First-principles data

Sc3InO6 (R3, rhombohedral), -2.4% uniaxial strain along [0001] by GGA-PBE -> mean transverse strain 0.604 %
In3Ga3N4Sb2 (Cm), -3% biaxial strain in the (100) plane by GGA-PBEsol -> lattice constant a 13.02 Å, lattice constant b 3.366 Å, lattice constant c 9.937 Å, density 6.887 g/cm³, mean distance to the nearest neighbour 2.119 Å, shortest distance from In to its first shell of neighbours 2.132 Å
HfSiO4 (Cmmm) by r²SCAN -> calculated band gap 2.46 eV [experiment: HfSiO4 (amorphous): band gap 6.0 eV]
CuAl2-type CrSb2, spins alternating (100) planes by revTPSS -> magnetic moment 0.00 μB/atom [experiment: CrSb2 (I4/mcm): saturation moment per atom 0.4 μB (saturation moment)]
Mg2CdZn2Te5 (Imm2, orthorhombic) by PBE0+D3(BJ)-ATM -> calculated smallest direct gap 2.958 eV
InSbSeTe2, ultrathin sheet by r²SCAN (remark: doubtful) -> ionization potential 5.02 eV
Mo3Pt (Pm-3m) by PW91 (remark: doubtful) -> mean Fermi velocity 5.774 10⁵ m/s
6H-ZnS, started as P63mc (form 1) by MACE-MPA-0 (machine-learned potential) -> volume 20.2 Å³/atom [experiment: ZnS (10-layer polytype, P63mc): volume 19.76 Å³/atom (diffraction)]
MgCd2ZnO4 (Pm, monoclinic), +2.4% biaxial strain in the (001) plane by MACE-MPA-0 (machine-learned potential) -> energy relative to the unstrained cell 5.602 meV/atom, mean in-plane stress, positive in tension 2.615 GPa
Hf2SSe2Te (P3m1, trigonal), at 0.5 GPa by rev-vdW-DF2 -> volume 25.0 Å³/atom
Pb2ZrTiO6 (R3m, rhombohedral) by rSCAN (remark: doubtful: it includes the strain energy of another functional's geometry) -> formation energy -2.69 eV/atom
Sc2GaAlN4 (R3m, rhombohedral), at 3 GPa by LDA -> electron effective mass 0.35 m_e
GaAl3As4 (Amm2, orthorhombic), -3% uniaxial strain along [100] by r²SCAN+D3(BJ)-ATM -> calculated band gap 1.42 eV [experiment: unstrained Ga0.25Al0.75As (alloy, F-43m): band gap 2.0 eV (300 K, indirect, Schottky barrier photoresponse)]
CdZn4S5 (I-4m2, tetragonal), +1% biaxial strain in the (110) plane by GGA-PBE -> electron effective mass 0.16 m_e
Ga2Al2SnO8 (C2/m, monoclinic), +3% uniaxial strain along [001], other dimensions held by mBJ -> electron effective mass 0.42 m_e
WMoO6, ultrathin sheet, +0.75% biaxial strain in its plane by GGA-PBE (remark: doubtful) -> ionization potential 8.18 eV